## CdMn2Cl6 (Pnnm)
r2SCAN+U results
net magnetization: 0.0 μ_B/atom

## EuUO3 (Pnma)
r2SCAN meta-GGA results
net magnetization: 1.8 μ_B/atom

## lacunar spinel GaTa4Se8
r2SCAN meta-GGA results
net magnetization: 0.0 μ_B/atom

## Ba2PtO2 (I4/mmm)
r2SCAN meta-GGA results
net magnetization: 0.0 μ_B/atom

## RbAu2As (Pnma)
r2SCAN meta-GGA results
net magnetization: 0.0 μ_B/atom

## Th2Zr4H13 (Imm2)
r2SCAN meta-GGA results
net magnetization: 0.0 μ_B/atom

## Na3BN2 (P42/mnm)
r2SCAN meta-GGA results
net magnetization: 0.0 μ_B/atom

## NiRhSi2 (Pmn21)
r2SCAN meta-GGA results
net magnetization: 0.0 μ_B/atom

## Ti4Be3Si3 (Amm2)
r2SCAN meta-GGA results
net magnetization: 0.0 μ_B/atom

## Mn3Fe3SiP2 (P-62m)
r2SCAN meta-GGA results
net magnetization: 1.5 μ_B/atom

## Li3LuBi2 (P-3m1)
r2SCAN meta-GGA results
net magnetization: 0.0 μ_B/atom

## ZrNbP (P63mc)
r2SCAN meta-GGA results
net magnetization: 0.0 μ_B/atom

## Mn2FeSbO6 (R3)
r2SCAN+rVV10 results
net magnetization: 0.5 μ_B/atom
expt.: Mn2FeSbO6 (ilmenite-type, Fe/Sb disordered, R-3): saturation moment per atom 0.435 μB (ceramic, 10 K, SQUID magnetometry)

## RbBaNb2S6 (P-3m1)
r2SCAN meta-GGA results
net magnetization: 0.0 μ_B/atom

## YMnGe (P4/nmm)
r2SCAN meta-GGA results
net magnetization: 0.0 μ_B/atom

## LuBi(BO3)2 (Pmn21)
r2SCAN meta-GGA results
net magnetization: 0.0 μ_B/atom